Within DFT (PBEsol), the monoclinic Ag<sub>8</sub>Sn<sub>3</sub>(100) surface [C2/m, #12] (13.6 Å film) is found to have an electronic density of states near the Fermi level (within about 0.2 eV) of 0.300 states/eV per atom.
Within DSH, rhombohedral Sc<sub>3</sub>In<sub>3</sub>AlN<sub>7</sub> [R3m, #160] is found to have a calculated largest spacing between adjacent energy levels near the Fermi level of 2.659 eV and a calculated HOMO-LUMO gap of 2.659 eV.
Within r2SCAN meta-GGA, a neutral cadmium monovacancy (V<sub>Cd</sub>) (5-fold site) in monoclinic CdZnGeO<sub>4</sub> [Cm, #8] (28-atom cell) is found to have an average nearest-neighbor outward relaxation at the defect site of 0.148 angstrom and a max. displacement of host atoms of 0.531 angstrom.
A manganese atom occupying a vanadium lattice site (Mn<sub>V</sub>) (site 1 of 3) in trigonal TiTa<sub>2</sub>V<sub>3</sub>C<sub>3</sub> [P3m1, #156] (1 in 12) was studied in WC, where its electronic density of states near the Fermi level (within about 0.4 eV) equals 0.634 states/eV per atom, its spin polarization near E<sub>F</sub> equals -3.32 %, its net spin magnetisation per cell equals 1.437 Bohr magnetons and its largest local magnetic moment (spin contribution) equals 1.801 Bohr magnetons.
Within HSE06+D3(BJ), monoclinic Zr<sub>2</sub>TiS<sub>2</sub>Se<sub>4</sub> [C2/m, #12] is found to have a calculated VBM–CBM gap of 0.79 eV.
orthorhombic Fr<sub>2</sub>ZnSe<sub>2</sub> [Ibam, #72] was studied in DD-r²SCANH, where its calculated largest spacing between adjacent energy levels near the Fermi level equals 3.481 eV and its calculated HOMO-LUMO gap equals 3.481 eV.
Within optB86b-vdW, Ba1 Co2 Rh2 Sn4 Sr1 [Imma] is found to have an electronic density of states near the Fermi level (within about 0.4 eV) of 0.834 states/eV per atom.
Ca4Zn2N2BiSb [I4/mmm] was studied in r2SCAN meta-GGA, where its formation enthalpy equals -0.85 eV atom⁻¹.
Within TM, the trigonal Ni<sub>2</sub>AgCuIn<sub>2</sub>(11-20) surface [P3m1, #156] (4.3 Å film) is found to have an electronic density of states near the Fermi level (within about 0.2 eV) of 0.739 states/eV per atom.
A calcium atom occupying a magnesium lattice site (Ca<sub>Mg</sub>) (site 1 of 2) in tetragonal Mg<sub>3</sub>CrPt<sub>12</sub> [P4/mmm, #123] (1 in 6) was studied in r2SCAN meta-GGA, where its substitution energy E<sub>sub</sub> equals 0.13 eV.
A freestanding sheet of NbMo<sub>2</sub>SSe<sub>5</sub> was studied in rev-vdW-DF2, where its electronic density of states near the Fermi level (within about 0.4 eV) equals 0.388 states/eV per atom.
orthorhombic TaMoO<sub>4</sub> [Cmmm, #65] was studied in DFT (PBEsol), where its softest optical mode frequency at q = 0 (negative if unstable) equals 126.8 cm⁻¹.
Within PET-MAD-S 1.6 (machine-learned potential), hexagonal Zr<sub>3</sub>Hf<sub>3</sub>GeSi<sub>2</sub> [P-62m, #189] is found to have a G<sub>VRH</sub> of 66.59 GPa, a Young's modulus (Voigt–Reuss–Hill average) of 168.6 GPa, an elastic stiffness c11 of 212.6 GPa, an elastic stiffness c12 of 69.90 GPa, an elastic stiffness c13 of 90.56 GPa and an elastic stiffness c33 of 159.6 GPa.
Within r2SCAN meta-GGA, the (110) surface of Ag9Cu [C2/m] (11.2 Å film) is found to have a workfunction of 4.13 eV.
Within r2SCAN meta-GGA, tetragonal ScIn [P4/mmm, #123] is found to have a unit cell dimension a of 3.222 angstrom and a cell length c of 4.289 angstrom.
A freestanding sheet of tetragonal MnCoSe<sub>2</sub> [P-4m2, #115] (3 layers) was studied in rVV10 (remark: doubtful), where its magnetization M equals 0.34 μB/atom.
A bismuth atom occupying a tellurium lattice site (Bi<sub>Te</sub>) (next to 2 Hf and 1 Zr) in monoclinic Hf<sub>3</sub>ZrS<sub>5</sub>Te<sub>3</sub> [Pm, #6] (1 in 6) was studied in vdW-DF3-opt2, where its substitution energy E<sub>sub</sub> equals 1.30 eV.
Within DFT-LDA, neutral antisite scandium on the magnesium sublattice (Sc<sub>Mg</sub>) in hexagonal Mg<sub>2</sub>Sc<sub>3</sub>Ni<sub>3</sub> [P6<sub>3</sub>/mcm, #193] (32-atom cell, from the pure elements) (remark: doubtful: it includes the strain energy of another functional's geometry) is found to have a formation enthalpy of -0.28 eV.
Within r2SCAN meta-GGA, a tellurium atom occupying a polonium lattice site (Te<sub>Po</sub>) in cubic Rb<sub>2</sub>PoBr<sub>6</sub> [Fm-3m, #225] (1 in 4) is found to have a unit cell dimension a of 10.94 angstrom, an average bond length at the dopant site (6 nearest neighbors) of 2.714 angstrom and a per-atom volume change ΔV/V<sub>0</sub> of -0.692 %.
the orthorhombic Ta<sub>4</sub>Pd(010) surface [Fmmm, #69] (9.0 Å film) was studied in r2SCAN meta-GGA, where its nearest-neighbor distance averaged over all atoms equals 2.766 angstrom, its film thickness (nucleus to nucleus) equals 6.739 angstrom and its separation of the closest pair of atoms equals 2.727 angstrom.
rhombohedral SnSi<sub>3</sub>C [R3m, #160] was studied in optPBE-vdW (remark: doubtful: it includes the strain energy of another functional's geometry), where its formation enthalpy equals 0.46 eV atom⁻¹.
the orthorhombic strontium zinc oxide(100) surface [Pnma, #62] (8.7 Å film) was studied in BEEF-vdW (remark: doubtful: the cells may differ in a second way, such as a distortion that only some of them made, so their differences needn't come from the stated change), where its calculated VBM–CBM gap equals 1.19 eV. When SrZnO2 (Pnma) is measured, the band gap is 3.95 eV (nanostructure, optical absorption edge).
Within PET-OMat-S (machine-learned potential), monoclinic Co<sub>3</sub>Rh<sub>2</sub>PtNi<sub>2</sub> [Cm, #8] is found to have a K<sub>0</sub> of 159 GPa.
monoclinic Li<sub>2</sub>BrI [Cm, #8] was studied in DFT (PBEsol) (remark: doubtful), where its m<sub>h</sub>* (harmonic average over directions) equals 1.183 m₀.